DFT results

Within DFT-PBEsol, Pd2 Pt1 in P-3m1 (+1% isotropic strain within the (0001) plane) is found to have a volume of 14.8 A^3/atom. Within MACE-MPA-0 (machine-learned potential), Au1 In1 Ni1 Sn1 in P3m1 is found to have a volume of 20.4 A^3/atom. Sb2Se2Te in R3m was studied in HSE06+D3(BJ), where its volume equals 26.8 A^3/atom. As measured, it has a volume of 28.79 Å³/atom (diffraction). BaCaAuAg in F-43m was studied in MS0, where its volume equals 28.7 A^3/atom. Within PET-OMAD-S (machine-learned potential), Al1 Rh1 in Cmmm is found to have a volume of 13.1 A^3/atom. TiAuAl in P-6m2 was studied in rSCAN, where its volume equals 16.5 A^3/atom. hexagonal Mn3Ge in P63/mmc (-0.75% uniaxial strain along [0001]) was studied in DFT (r2SCAN), where its volume equals 14.0 A^3/atom. Within DFT (LDA), Zn1 Zr2 in I4/mmm is found to have a volume of 19.1 A^3/atom. Bi1 O6 Sr2 Y1 in C2/m was studied in DFT-PBEsol, where its volume equals 14.8 A^3/atom. Within HISS, Ce1 H6 Na1 Os1 in F-43m (at 8 gigapascals) is found to have a volume of 9.6 A^3/atom. MoPd2 in Cmcm was studied in optB88-vdW, where its volume equals 15.1 A^3/atom. Within MS-B86bl, Mn2 Ta1 in I4/mmm is found to have a volume of 13.1 A^3/atom. In experiments on Mn2 Ta1 (P63/mmc), the volume is 13.26 Å³/atom (diffraction).